Calculated properties

We ran PBEsol on trigonal Sn4Cu3Au (P-3m1) and found that its bulk modulus is 92 GPa.

We ran PBE on orthorhombic Mo2WNb2 (Fmm2) and found that its cell volume per atom is 17 Å^3/atom.

When the point defect N_i^{×} in rhombohedral Ta3HfC4 (R-3m) (32-atom supercell at +3% equibiaxial strain parallel to (111), pure elements as reservoirs) is calculated with PET-MAD-S 1.6 (machine-learned potential), the formation energy is 2.3 eV.

When a 2D sheet of monoclinic ordered GeS0.5Se0.25Te0.25 (Pm) (2 layers thick) is calculated with HSE06@PBE, the calculated lowest direct bandgap is 1.332 eV.

We ran PBE on the point defect Hf_Ti (next to 6 N) in trigonal Ti3CN2 (P-3m1) (1 out of 12) and found that its substitutional energy is 0.0 eV.

We ran PBE+U+D3(BJ) on 3R-CuLaO2 and found that its calculated bandgap is 3.0 eV.

When rhombohedral FeBiO3 is calculated with PBE+rVV10L+U, the largest local spin magnetic moment μ_spin is 4.270 μB. In experiments on FeBiO3 (R3c), the ordered moment is 3.9 μB (for Fe, give or take 0.2, including the spin that spreads onto neighbouring oxygen, at 5 K, by inelastic neutron scattering, on a single crystal).

We ran r²SCAN+D3(BJ) on MgAg (Pm-3m) (remark: doubtful: it includes the strain energy of another functional's geometry) and found that its formation enthalpy is -0.2 eV per atom. As measured, it has a formation enthalpy of -37 kJ/mol.

When a 2D sheet of Janus PtSSe (4 layers thick) is calculated with r2SCAN (remark: doubtful), the average DOS within approximately ±0.2 eV of the Fermi level is 0.136 states/eV per atom.

We ran r2SCAN on a sheet of BiSbSeTe2 (P2/m) (1 layer) and found that its m_e* is 0.11 m0.

When the point defect Bi_Si in B20 NiSi (P213) (Bi doping level: 6.25%) is calculated with rev-vdW-DF2, the average DOS within approximately ±0.4 eV of the Fermi level is 0.356 states/eV per atom.

We ran MACE-MPA-0 (machine-learned potential) on Mg2TiSiO6 (Cm) and found that its bulk modulus is 152 GPa.

We ran PBEsol on a slab cut parallel to the (111) plane of Ir3Zr (thickness ≈ 9 Å) and found that its work function is 4.8 eV.

When a neutral O vacancy (site 8 of 8) in ZrTi3O8 (Pm) (24-atom cell, from the pure elements) is calculated with PBEsol, the formation energy is 5.3 eV.

When monoclinic ordered Ga0.4Al0.6As0.2Sb0.8 (Cm) is calculated with PBEsol, the calculated largest E_g near the Fermi energy is 0.240 eV and the calculated occupied-unoccupied gap is 0.240 eV.

When a slab cut parallel to the (11-20) plane of ordered Mg0.5Zn0.5Se (~8 Å thick ({110} of the parent cubic lattice), outermost Se replaced by O) is calculated with PBEsol, the average nearest-neighbor distance ⟨d_NN⟩ is 2.179 Å, the separation of the outermost nuclei along the surface normal is 6.048 Å and the nearest-neighbour separation between a substitutional atom and the host film is 1.912 Å.

When rhombohedral ordered Hg0.5Cd0.5Se0.5Te0.5 (11-20) (R3m) (d_slab = 4.6 Å) is calculated with PBE, the ionization potential (IP) is 5.4 eV.

When orthorhombic CrWSi4 (Cmmm) is calculated with LDA, the Debye characteristic temperature from elastic data is 695.1 K.

We ran PBEsol on a 2D sheet of ordered Ba0.25Sr0.75FI (remark: doubtful) and found that its CBM depth below vacuum is 2.4 eV.

We ran HSE06@PBE on rhombohedral ZnSiN2 (11-20) (R3m) (d_slab = 6.1 Å) and found that its CBM depth below vacuum is 3.8 eV.

We ran LDA on tetragonal Au4Mn (110) (I4/m) (d_slab = 4.6 Å) and found that its calculated bandgap is 0.0 eV.

We ran PET-MAD-S 1.6 (machine-learned potential) on orthorhombic PbBa (010) (Cmcm) (d_slab = 19.4 Å) and found that its surface energy is 0.3 J m⁻².

We ran PBE on tetragonal PtK2H4 (100) (I4/mmm) (d_slab = 11.3 Å) and found that its calculated bandgap is 2.6 eV.

We ran PBEsol on a 2D sheet of trigonal MoSeTe (P-3m1) (4 layers thick) and found that its m_e* is 0.59 m0.

When tetragonal ordered Hf0.25Zr0.25Ti0.5N (I-4m2) is calculated with PBE, the average DOS within approximately ±0.4 eV of the Fermi level is 0.417 states/eV per atom.

When inverse Heusler RuMn2Si is calculated with revTPSS (remark: doubtful), the magnetization M is 0.5 μB/atom.

We ran PBE on monoclinic NiPt2Te3 (001) (C2/m) (d_slab = 7.6 Å) and found that its work function is 4.6 eV.

When the point defect Vac_Sb^{×} in a sheet of Sb2Te3 (35 atoms/cell) is calculated with PBE (remark: doubtful), the work function is 5.0 eV.

We ran HSE06@PBE on a 2D sheet of monoclinic BiBr3 (C2/m) (2 layers thick) and found that its calculated lowest direct bandgap is 3.673 eV.

We ran LDA on a neutral K vacancy in perovskite KMgF3 (Pm-3m) (40-atom cell, from the pure elements) (remark: doubtful: it includes the strain energy of another functional's geometry) and found that its formation energy is 7.2 eV.

We ran PBEsol on the (11-20) surface of YAlN2 (P3m1) (3.4 Å film) and found that its surface energy is 1.0 J m⁻².

When the point defect H_i^{×} in cubic ordered InSb0.75As0.25 (P-43m) (32 atoms/cell) is calculated with PBE, the calculated occupied-unoccupied gap is 0.000 eV.